DFT (PBEsol) predicts that Cr2FeRuN (#123) (-1% equibiaxial strain in (110)) has a volume of 10.2 Å³ per atom.
DFT (PBE) predicts that TaGeSi (#107) (-1% axial strain in the [110] direction) has a volume of 15.5 Å³ per atom.
DFT (PBEsol) predicts that Ge7Sn (#156) has a volume of 24.3 Å³ per atom.
r2SCAN meta-GGA predicts that Ta2NbWMo2 (#35) has a volume of 16.7 Å³ per atom.
MACE-MPA-0 (machine-learned potential) gives Co2NiSi6 (P-3m1) (at 6 GPa) a volume of 12.7 Å³ per atom.
MACE-MPA-0 (machine-learned potential) predicts that ScGa5N6 (#8) has a volume of 12.1 Å³ per atom.
PET-OMat-S (machine-learned potential) gives Co9Ag (#38) a volume of 11.5 Å³ per atom.
CHGNet 0.3.0 (machine-learned potential) predicts that GaSb3SeTe5 (Imm2) has a volume of 31.1 Å³ per atom.
BLYP gives wilkmanite (trinickel tetraselenide) a volume of 18.8 Å³ per atom. Measurements on it find a volume of 16.79 Å³/atom (diffraction).
vdW-DF2 gives TiHf3O8 (#12) a volume of 12.7 Å³ per atom.
DFT (PBE) predicts that Ni3Pd3Sn2 (#25) has a volume of 14.9 Å³ per atom.
MACE-MPA-0 (machine-learned potential) gives KYHf2Te6 (Amm2) a volume of 36.9 Å³ per atom.
DFT (PBEsol) predicts that CuBO2 (P21/c) has a volume of 11.1 Å³ per atom.
DFT (PBEsol) predicts that strontium zirconate (#63) has a volume of 13.8 Å³ per atom. Experimentally, SrZrO3 (Pnma) has a volume of 13.79 Å³/atom (diffraction).
PET-MAD-S 1.6 (machine-learned potential) gives B2 nickel monoaluminide (-3% equibiaxial strain in (110)) a volume of 11.2 Å³ per atom. In the lab, unstrained NiAl (Pm-3m) shows a volume of 11.96 Å³/atom (diffraction).
PET-OMat-S+D3(BJ) (machine-learned potential) predicts that Cd2ZnSTe2 (#44) (-1% equibiaxial strain in (001)) has a volume of 28.9 Å³ per atom.